Calculated properties

- Cs3Np2ZrSe6 (space group C2/m): r²SCAN+rVV10 heat of formation -1.70 eV per atom
- Zr3C2Sb (space group P63/mmc): DFT-r2SCAN heat of formation -0.95 eV per atom
- Mg13Ga16 (space group I-43m): DFT-r2SCAN heat of formation -0.08 eV per atom
- AlSe2H (space group Pma2): r²SCAN+rVV10 heat of formation -0.62 eV per atom
- Pd3SrBaP3 (space group Immm): DFT-r2SCAN heat of formation -0.98 eV per atom
- RhCo2CsCl8 (space group R-3): r²SCAN+U+rVV10 heat of formation -1.16 eV per atom
- Hf3BSe3 (space group P2_1/m): DFT-r2SCAN heat of formation -1.34 eV per atom
- TiAl2MnO6 (space group R3): r²SCAN+U heat of formation -3.06 eV per atom
- KPN2 (space group I-42d): DFT-r2SCAN heat of formation -0.71 eV per atom
- Al2Mg3 (space group Cmmm): DFT-r2SCAN heat of formation 0.04 eV per atom
- Al4Fe5Si (space group P4/mmm): DFT-r2SCAN heat of formation -0.22 eV per atom
- SnCu3Pt4 (space group I4/mmm): DFT-r2SCAN heat of formation -0.30 eV per atom
- AgCu5 (space group P4/mmm): DFT-r2SCAN heat of formation 0.06 eV per atom
- PuCa3O6 (space group R-3): DFT-r2SCAN heat of formation -3.15 eV per atom
- C40 NbSi2 (space group P6222): DFT-r2SCAN heat of formation -0.54 eV per atom [experiment: formation enthalpy -161.1 kJ/mol (powder, 298 K, direct synthesis calorimetry)]
- GaPtNb6 (space group Pm-3): DFT-r2SCAN heat of formation -0.35 eV per atom